First-principles data

formula & symmetry & case & theory & remark & result & measured \\
\hline
trigonal Na$_2$CdSTe & P3m1, No. 156 & shear strain of +3.38% between the [1-100] and [0001] directions & DD-r2SCANH & - & calculated minimum direct band gap 2.806 eV & - \\
triclinic Mg$_2$ZnCd$_3$Se$_4$Te$_2$ & P1, No. 1 & - & evGW0@r2SCAN & - & calculated energy gap 2.5 eV & - \\
tetragonal CsRbHg$_2$Bi$_2$ intermetallic & P4mm, No. 99 & - & HSE06 & without LO-TO splitting & ω$_{max}$(Γ) 91 1/cm & - \\
tetragonal As$_3$GaN$_4$ & P-4m2, No. 115 & - & PBEsol & - & cell volume per atom 14 Å3/atom & - \\
tetragonal TaTiW$_3$ intermetallic & I4mm, No. 107 & - & SevenNet-l3i5 (machine-learned potential) & - & elastic modulus C$_{44}$ 60.72 GPa; VRH Poisson's ratio 0.384; speed of sound (longitudinal, polycrystalline) 4.535 km/s; transverse sound velocity v$_t$ of the polycrystalline aggregate 1.967 km/s; Debye temperature from elastic wave velocities 260.1 K & - \\
Ca2ScNbO6 & R-3 & on the lattice of Sr2ScNbO6 & r2SCAN & without LO-TO splitting & ω$_{max}$(Γ) 759 1/cm & - \\
tetragonal As$_2$O$_2$Te & I4/mmm, No. 139 & - & HSE06 & - & calculated energy gap 0.0 eV & - \\
cubic barium zinc oxide (Ba$_3$ZnO) & Pm-3m, No. 221 & same cell size and shape as Ca$_3$ZnO & SevenNet-0 (machine-learned potential) & - & frequency of the lowest Γ-point optical mode (negative values denote imaginary frequencies) -161.2 1/cm & - \\
hexagonal scandium copper indium silicide (Sc$_3$CuIn$_3$Si$_2$) & P-62m, No. 189 & - & BEEF-vdW & - & heat of formation -0.3 eV atom⁻¹ & - \\
orthorhombic NbNi$_2$ intermetallic & Cmcm, No. 63 & - & MACE-MPA-0 (machine-learned potential) & without LO-TO splitting & ω$_{max}$(Γ) 226 1/cm & - \\
Cu2Sb-type manganese aluminum germanide & - & - & HSE06 & doubtful & cell volume per atom 17 Å3/atom & volume = 15.15 Å³/atom (diffraction) \\
hexagonal Li$_2$Sr$_2$PBi & P-6m2, No. 187 & - & HSE06 & - & calculated density 4.615 g/cm3; average nearest-neighbor distance 2.881 Å; cell length a 4.619 Å; c-axis length 8.355 Å; average distance from the Bi site to its 3 nearest neighbors 2.667 Å & - \\
orthorhombic PdInSn intermetallic & Ima2, No. 46 & - & HSE06 & - & frequency of the lowest Γ-point optical mode (negative values denote imaginary frequencies) 78.18 1/cm & - \\
HfTaS3Se & P3m1 & - & r2SCAN+rVV10 & - & cell volume per atom 22 Å3/atom & - \\
tetragonal IrPd$_3$In$_4$ intermetallic & P4/mmm, No. 123 & - & MACE-MPA-0 (machine-learned potential) & doubtful: it relaxed to a cell whose proportions differ from the given one's by over 8% & bulk modulus B$_0$ 121 GPa & - \\
Ag2ZnSiO4 & Pc & - & HSE06 & - & shortest O–X distance (X in the first shell) 1.632 Å; largest O–ligand distance in the first coordination shell 1.642 Å & - \\
KBeSb & P63/mmc & - & revPBE0 & - & calculated minimum direct band gap 2.609 eV & - \\
tetragonal SrPd$_2$Sn$_2$ intermetallic & I4/mmm, No. 139 & - & HSE06 & - & density of states within about 0.2 eV of the Fermi energy 0.445 states/eV per atom & - \\
tetragonal TiSiC$_2$ & P-4m2, No. 115 & - & LDA & - & cell volume per atom 11 Å3/atom & - \\
tetragonal Mg$_2$YNi$_2$ intermetallic & I4/mmm, No. 139 & - & PET-OMat-S (machine-learned potential) & - & frequency of the lowest Γ-point optical mode (negative values denote imaginary frequencies) 103.8 1/cm & - \\
rhombohedral NiCuAl$_2$ intermetallic & R3m, No. 160 & - & PBEsol & - & elastic modulus C$_{33}$ 299.9 GPa; elastic modulus C$_{44}$ 66.79 GPa; free-carrier plasma energy averaged over all directions 5.890 eV; intraband plasma frequency ω$_p$ (E ∥ ab) 5.306 eV; c-axis Drude plasma frequency 6.911 eV; direction-averaged resistivity scaling figure of merit (ρ$_{0λ}$) 10.65 10⁻¹⁶ Ω m² & - \\
monoclinic La$_4$Ga$_2$Si$_3$Ge$_3$ & C2, No. 5 & - & r2SCAN & - & heat of formation -0.8 eV atom⁻¹ & - \\
IrAsTe & Pmn21 & +1% biaxial strain in the (100) plane & HSE06 & - & cell volume per atom 21 Å3/atom & - \\
rhombohedral copper molybdenum bromide (Cu$_2$MoBr$_6$) & R-3, No. 148 & (0001) biaxial strain, ε = +2.4% & rVV10 & - & calculated energy gap 0.0 eV & - \\
Y4Se3STe2 & C2 & - & HISS & - & cell volume per atom 32 Å3/atom & - \\
rhombohedral HfNbBN & R3m, No. 160 & - & PBEsol & - & heat of formation -1.1 eV atom⁻¹ & - \\
orthorhombic tin(II) sulfide & Pnma, No. 62 & [001] axis strained uniaxially by +1.2% & PBEsol & - & cell volume per atom 24 Å3/atom & unstrained SnS (Pnma): volume = 24.19 Å³/atom (diffraction) \\
tetragonal CaYPt$_2$ intermetallic & P4/mmm, No. 123 & [001] axis strained uniaxially by +0.75% & r2SCAN & - & density of states within about 0.2 eV of the Fermi energy 0.418 states/eV per atom; elastic strain energy 0.386 meV per atom; uniaxial stress σ (positive in tension) 0.677 GPa & - \\
tetragonal Y$_3$In intermetallic & P4/mmm, No. 123 & - & r2SCAN & - & phonon contribution to the basal-plane electrical resistivity at 300 K 78.46 μΩ·cm; ρ$_c$ (phonon-limited, 300 K) 108.9 μΩ·cm; electron-phonon mass enhancement parameter λ 0.584; electronic MFP λ$_e$ (T = 300 K) 2.561 nm & - \\
hexagonal YCuAl intermetallic & P-62m, No. 189 & - & LAK & - & heat of formation -0.5 eV atom⁻¹ & - \\
trigonal zirconium niobium molybdenum nitride (ZrNbMoN$_3$) & P-3m1, No. 164 & - & SevenNet-l3i5 (machine-learned potential) & - & frequency of the lowest Γ-point optical mode (negative values denote imaginary frequencies) -200.4 1/cm & - \\
orthorhombic MgIrZn intermetallic & Amm2, No. 38 & - & r2SCAN+SOC & - & cell volume per atom 15 Å3/atom & - \\